Simulation summary

Compound  Space group  System  experimental value  Functional  Remark  Result
Ga₅As₃Se₃  Pmm2  -  -  PET-OMAD-S (machine-learned potential)  -  mean atomic volume 23.7 Å^3/atom
GaAlB₂N₄  Amm2  biaxially strained by -2.25% in the (001) plane  -  PBEsol on HSE06 bands+SOC  -  electron mobility averaged over all directions at 300 K 318.6 cm²/(V s); 300 K electron mobility averaged within the strain plane 203.8 cm²/(V s); electron mobility perpendicular to the strained plane at 300 K 548.3 cm²/(V s); hole mobility at 300 K averaged over x, y and z 152.2 cm²/(V s); average hole mobility in the strained plane at 300 K 176.9 cm²/(V s); mobility of holes along the normal to the strained plane at T = 300 K 102.9 cm²/(V s)
AgCuGa₂Se₄  I4̄  at 6 GPa  -  PBEsol  -  calculated E_gap 0.40 eV
ZnPd₂Cu  Fm3̄m  -  -  MACE-MPA-0 (machine-learned potential)  -  mean atomic volume 14.0 Å^3/atom
W₂Rh  Fd3̄m  -  -  HISS  -  bulk modulus B 273 GPa
NaTlCaS₂  C2/m  -  -  r2SCAN  -  mean atomic volume 25.8 Å^3/atom
Ta  Pm-3n  -  Ta (Im-3m): bulk modulus = 196 GPa (single crystal, 298 K, ultrasonic pulse superposition)  r2SCAN  -  bulk modulus B 206 GPa
Pb2NiN2  Fmmm  -  -  PBEsol  doubtful: it relaxed to a cell whose proportions differ from the given one's by over 8%  net magnetization 0.00 μB/atom
Hf2PdSb3  P-4m2  -  -  r2SCAN  -  DOS within ~0.2 eV of E_F 0.480 states/eV per atom
Hf₂Ti₃Mn  R3̄m  -  -  PBEsol  -  mean atomic volume 16.8 Å^3/atom
Cd₅PbSSe₅  R3  -  -  PET-MAD-S 1.6 (machine-learned potential)  -  C44 10.68 GPa; Poisson's ratio from the Hill-averaged bulk and shear moduli 0.392; polycrystalline longitudinal elastic wave velocity v_l 3.111 km s⁻¹; transverse wave speed c_T in a polycrystalline solid 1.313 km s⁻¹; Debye temperature Θ_D from the average sound velocity 142.8 K
MgPt₆Ag  Fm3̄m  -  -  SG4  -  frequency of the lowest Γ-point optical mode (negative values denote imaginary frequencies) 93.14 1/cm
Cs₂ZnO₂  I4/mmm  -  -  OFR2  -  reciprocal of the direction-averaged inverse hole effective mass 1.909 m₀
ZnIn4N4S  R3m  -  -  BEEF-vdW  without LO-TO splitting  ω_max(Γ) 558 1/cm
Cs₃PS₃  R3m  -  -  HSE06  -  lattice constant a 11.15 angstrom; c-axis lattice parameter 6.926 angstrom; ρ_calc 3.514 g cm⁻³; average nearest-neighbor distance 2.700 angstrom
InAl₅Sb₆  R3  -  -  PBEsol  -  bulk modulus B 52 GPa
Cd₄Hg₂Se₂TeS₃  C2  at 2 GPa  -  HSE06  -  calculated smallest direct gap 1.155 eV
MoSi2-type Cr₂Al  -  biaxially strained by -0.8% in the (110) plane  -  HSE06  -  DOS within ~0.2 eV of E_F 0.459 states/eV per atom; average v_F 4.979 10⁵ m/s; strain energy 2.258 meV/atom; average of the two in-plane principal stresses (tension taken as positive) -3.576 GPa
Ti₂WIn  P4/mmm  uniaxial [110] strain of +3%, laterally clamped  -  HSE06  -  calculated E_gap 0.00 eV
Ca₂SnGeSe₄  P2/m  -  -  r2SCAN  -  mean atomic volume 25.9 Å^3/atom
B₃PAsSb  P3m1  at 2 GPa  -  HSE06  -  calculated E_gap 1.07 eV
RbLiZnF₆  P312  uniaxial [0001] strain of +1.5%, laterally clamped  -  LDA  -  frequency of the lowest Γ-point optical mode (negative values denote imaginary frequencies) 22.28 1/cm
CsNbCl₆ (cesium hexachloroniobate(V))  R3̄  at 8 GPa  -  PET-MAD-S 1.6 (machine-learned potential)  without LO-TO splitting  ω_max(Γ) 396 1/cm
Na₃Ag₂AuF₆  C2/m  biaxially strained by -0.8% in the (001) plane  -  r2SCAN  -  longest Ag bond length in the first coordination shell 2.075 angstrom; perpendicular strain ε_⊥ along the (001) normal 0.366 %